Computed values

- MnNa2SiSe4 in P-4, tetragonal, ε_biax = +1% in the (100) plane: r2SCAN calculated smallest direct gap 2.316 eV
- In3RbI4 in Cmmm, orthorhombic: GW (G0W0 from HSE06) calculated smallest direct gap 2.967 eV
- hanawaltite (Hg7O3Cl2), ε_biax = -2% in the (001) plane: HSE06 calculated smallest direct gap 1.959 eV, energy relative to the unstrained cell 3.884 meV/atom, mean in-plane stress, positive in tension -1.237 GPa
- Rb2SiAsP in Ima2, orthorhombic: HSE06 calculated smallest direct gap 2.329 eV, hole mass (harmonic mean over directions) 0.838 m_e
- K4CuAgSbBi in Cm, monoclinic: HSE06 calculated smallest direct gap 1.822 eV
- C14H10N4O4 in P-1, triclinic, at 1 GPa: rVV10 calculated smallest direct gap 2.431 eV
- silicon diselenide in P-3m1, trigonal: LDA calculated smallest direct gap 1.100 eV
- AlB4N5 in I-4, tetragonal: PBE0 calculated smallest direct gap 6.858 eV
- Bi2SrS4 in R-3m, rhombohedral, in the CaBi2S4 lattice: N12-SX calculated smallest direct gap 1.864 eV
- W3Se3S2Te in Cm, monoclinic: vdW-DF3-opt1 calculated smallest direct gap 1.290 eV
- ZrSrN2 in I-42d, tetragonal: HSE06 calculated smallest direct gap 3.401 eV, hole mass (harmonic mean over directions) 1.119 m_e
- ZrHf4S10 in C2/m, monoclinic: evGW0@r²SCAN calculated smallest direct gap 2.067 eV
- GeSe2 in Fdd2, +3.6% shear strain between [100] and [010]: HSE06 calculated smallest direct gap 2.571 eV [lab value: unstrained GeSe2 (P21/c): band gap 2.5 eV (crystalline)]
- MgPbSSe in R3m: HSE06 calculated smallest direct gap 1.749 eV
- Lu2TaN3O in Immm: r2SCAN calculated smallest direct gap 0.554 eV
- Cd3MgSeTe3 in P3m1, trigonal, ε_biax = -2.4% in the (0001) plane: HSEsol calculated smallest direct gap 1.232 eV, median energy of the optical transitions 5.346 eV
- Cu2Sr2O5 in Pbam, orthorhombic: HSE06 (remark: doubtful) calculated smallest direct gap 0.753 eV
- C4H12F4O2Se2Sn2 in P-1, +2.4% uniaxial strain along [100], other dimensions held: ωB97X calculated smallest direct gap 9.602 eV
- urea (CH4N2O): GW (G0W0 from HSE06) calculated smallest direct gap 8.406 eV [lab value: optical gap 6.18 eV (optical data)]
- In2BaTe4 in I422, tetragonal: vdW-DF3-opt1 calculated smallest direct gap 1.111 eV
- MgCa2Se3 in Immm, orthorhombic: M08-SO calculated smallest direct gap 5.310 eV
- thallium hexachlorostannate in Fm-3m, cubic, under biaxial strain of +1.5% in the (001) plane, other dimensions fixed: PBEsol calculated smallest direct gap 2.340 eV
- TaRb3SeTe3 in R3m, rhombohedral: revM11 calculated smallest direct gap 6.383 eV
- Cd4ZnS4Se in P1, triclinic, uniaxial strain ∥ [010]: -0.5%: HSE06 calculated smallest direct gap 2.119 eV, energy relative to the unstrained cell 0.159 meV/atom, uniaxial stress, positive in tension -0.287 GPa